C10H10Br2N2Pd (C2/m) by LDA (remark: doubtful: it includes the strain energy of another functional's geometry) -> heat of formation -0.14 eV atom⁻¹
gamma-GaSe (R3m), at 1.5 GPa by HSE06+D3 -> computed band gap Eg 1.75 eV; vs observed: GaSe (R3m) at ambient pressure: band gap = 2.1 eV (Photoluminescence)
Hf5Mn4Cu (P4/mmm) by MACE-MPA-0 (machine-learned potential) (remark: without LO-TO splitting) -> highest phonon wavenumber at q = 0 (without LO–TO splitting) 198 1/cm
γ′-TiCo3, +3% biaxial strain in the (110) plane by r²SCAN (remark: doubtful) -> net spin moment 0.70 Bohr magnetons per atom
Ba3NdZn4 (P4/mmm) by SevenNet-0 (machine-learned potential) (remark: without LO-TO splitting) -> highest phonon wavenumber at q = 0 (without LO–TO splitting) 102 1/cm
NaRuO3 (R-3c) by mBEEF (remark: not the ground state) -> density of states within about 0.4 eV of the Fermi energy 0.418 states/eV per atom, spin polarization near the Fermi level 41.46 %, highest spin magnetic moment among all atomic sites 1.434 μ_B
ordered Sn0.625Si0.375 (P-4m2) by MACE-MPA-0 (machine-learned potential) -> c44 18.95 GPa, Poisson's ratio (Hill) 0.362, Vickers hardness predicted by an empirical model 2.436 GPa, speed of sound (longitudinal, polycrystalline) 3.923 km/s, transverse acoustic velocity vT in polycrystalline form 1.825 km/s, ΘD (elastic) 199.0 K
ZrPtSe2Te2 (P-3m1) by HSE (remark: doubtful: it includes the strain energy of another functional's geometry) -> heat of formation -0.75 eV atom⁻¹
LiLuNiSi (F-43m) by GGA-PBEsol -> orientationally averaged effective hole mass (harmonic average) 0.349 m₀
Ba4TiRuO8 (Cmmm), -1% uniaxial strain along [010] by HSE -> net spin moment 0.14 Bohr magnetons per atom
Y3PdIn5 (P-62m), +0.75% uniaxial strain along [1-100] by PET-MAD-S 1.6 (machine-learned potential) -> total energy per atom referenced to zero strain 0.358 meV/atom, uniaxial stress (+ tensile, − compressive) 0.679 GPa
MgPd2Ag (Fm-3m) by RPA@r2SCAN -> heat of formation -0.46 eV atom⁻¹
PtPd2Zn6 (C2/m) by HSE -> density of states within about 0.2 eV of the Fermi energy 0.203 states/eV per atom
AgTl5 (I4/mcm) by GGA-PBEsol -> D_calc 11.42 g/cm^3, mean NN distance 3.074 Å, length of lattice vector a 7.355 Å, unit-cell parameter c 12.15 Å, average distance from the Tl site to its first coordination shell 3.278 Å
MoSiC2 (P-4m2), at 5 GPa by SevenNet-0 (machine-learned potential) (remark: without LO-TO splitting) -> highest phonon wavenumber at q = 0 (without LO–TO splitting) 710 1/cm
Cs2MnF4 (I4/mmm) by LDA (remark: not the ground state) -> mean atomic volume 18.0 Å3/atom
CoIr4Zn (P4/mmm) by r²SCAN -> computed band gap Eg 0.00 eV
Ti3Rh (Cmcm) by HSE -> computed band gap Eg 0.00 eV
CdPb4S3Se2 (I4/mmm) by HSE -> computed band gap Eg 1.32 eV
Y4Au2InGa (R-3m) by r²SCAN -> density of states within about 0.2 eV of the Fermi energy 0.528 states/eV per atom
CrPTe3 (C2/m), +2% biaxial strain in the (001) plane, other dimensions held by rev-vdW-DF2 -> mean NN distance 2.589 Å, distance from chromium to the closest atom in its first coordination shell 2.730 Å, d_max from Cr to its first coordination shell 2.738 Å
C15H30InN3O3S3 (P-1) by r2SCAN+D4 (remark: doubtful) -> electron effective mass m* 5.89 m₀
In5GaAlP7 (R3m), -1.2% biaxial strain in the (0001) plane by r²SCAN -> computed smallest direct gap 1.100 eV
ThBi (Imma) by LDA (remark: doubtful: it includes the strain energy of another functional's geometry) -> energy relative to the ordered R-3m structure -82.76 meV/atom